Calculated properties

formula & symmetry & system & functional & remark & IP [eV] & lab value \\
\hline
In$_2$Ga$_2$P$_3$Bi (010) surface & Cm & 6.1 Å film & DFT (LDA) & - & 5.01 & - \\
lonsdaleite (C) & P6$_3$/mmc & (10$\bar{1}$1) slab, 8.7 Å film, hydrogen-capped & PBEsol+D3 & - & 3.34 & - \\
NbSeSI$_2$ & - & ultrathin sheet & DFT-PBE & - & 5.29 & - \\
ScCu$_2$InO$_4$ (010) surface & C2/m & 4.9 Å film & HSEsol & - & 5.13 & - \\
Bi2SSeTe & R3m, #160 & 2D sheet, 2 layers & HSE06@PBE & doubtful & 5.95 & - \\
RuAs$_4$ (010) surface & P2$_1$/c & 10.2 Å film & DFT-PBE & - & 4.77 & - \\
orthorhombic Sb$_2$Se$_3$ & - & ultrathin sheet, 1 layer & optB88-vdW & - & 5.41 & Sb2Se3 (orthorhombic, Pbnm setting, Pnma): ionisation energy 5.13 eV ((100) face, XPS valence band edge and secondary electron cut-off) \\
HfO$_2$ (100) surface & P4$_2$/nmc & 7.2 Å film & DFT (r2SCAN) & - & 6.15 & - \\
β-Si3N4 & P63/m & (0001) surface, 5.8 Å film & DFT-PBEsol & - & 6.22 & - \\
Bi2Sb2TeSe5 & - & sheet & hybrid DFT (HSE06) & - & 6.00 & - \\
WSSe & P$\bar{3}$m1 & ultrathin sheet, 2 layers & DFT (r2SCAN) & - & 4.65 & - \\
Al5P4As & I-4 & (100) surface, 13.1 Å film & PBE+D3(BJ) & - & 5.08 & - \\
beta-InSe & P63/mmc & sheet, 1 layer & optB86b-vdW & - & 6.15 & - \\
iron pyrite (FeS$_2$) & - & (001) slab, 10.7 Å film & PW91 & doubtful & 5.03 & - \\
ZnP$_2$O$_6$ (001) surface & C2/c & 9.5 Å film & PBE0@PBE & - & 9.05 & - \\
GeS & - & ultrathin sheet & DFT-PBE & - & 4.35 & - \\